Simulation summary

Task: estimate the a symmetry test for piezoelectricity result for rhombohedral Sr₂BiScO₆ [R3̄].
Answer: largest harvesting figure e31,f²/ε 0.0 GPa, hydrostatic piezoelectric coefficient 0.0 pC/N, largest piezoelectric shear coefficient 0.0 pC/N and largest coupling of a shear thickness vibration 0.0 %

Q: What does DFT-HSE06 give for tetragonal Pb₂ZrTiO₆ [I4mm]?
A: The calculated band gap is 3.40 eV.

Experiment gives AgGaTe2 (I-42d) a formation enthalpy of -119.6 kJ/mol (298 K, EMF).
Q: What does DFT-HSE06 give for AgGaTe2 [I-42d]?
A: The energy of formation is -0.40 eV per atom.

Q: What does r2SCAN+rVV10 give for trigonal Cs₂TeO₃ [P3̄]?
A: The density is 4.76 g/cm³, the energy above competing phases is -114 meV/atom and the cohesive energy is 3.77 eV/atom.

As measured, Tl2SiF6 (Fm-3m) has a refractive index of 1.546 (powder, at 589 nm, grain immersion in white light).
Task: estimate the r2SCAN with independent particles and r2SCAN's gap, at long wavelengths result for cubic Tl₂SiF₆ [Fm3̄m] (gap: own, wavelength: 589, thickness: 500).
Answer: long-wave refractive index by independent particles 1.68 and long-wave birefringence by independent particles 0.000

When SrZnO2 (Pnma) is measured, the volume is 13.90 Å³/atom (diffraction).
Task: estimate the DFT-r2SCAN result for orthorhombic SrZnO₂ [Pnma].
Answer: volume 13.8 Å³ per atom

Q: What does r2SCAN+rVV10 give for tetragonal AgIn₂PS₂ [I4̄m2]?
A: The energy of formation is -0.47 eV per atom.

Task: estimate the DFT-r2SCAN result for orthorhombic SrMgIn [Pnma].
Answer: volume 30.5 Å³ per atom

Task: estimate the DFT-r2SCAN result for monoclinic LuTi₂O₅Cl [Cm].
Answer: net moment 0.00 μB per atom

Q: What does DFT-r2SCAN give for hexagonal KLiBeH₄ [P6₃]?
A: The hydrostatic piezoelectric coefficient is 3.0 pC/N, the least principal strain coefficient in a field along the polar axis is -0.5 pC/N, the largest piezoelectric shear coefficient is 3.3 pC/N and the largest coupling of a shear thickness vibration is 0.3 %.

Task: estimate the DFT-r2SCAN result for Hf2Ag [I4/mmm].
Answer: product of λ and the phonons' mean square energy in r2SCAN 31 meV² and logarithmic mean energy of the phonons that couple in r2SCAN 10.2 meV

Q: What does r2SCAN+rVV10 give for orthorhombic Rb₂ZrAs₂ [Ibam]?
A: The volume is 36.3 Å³ per atom.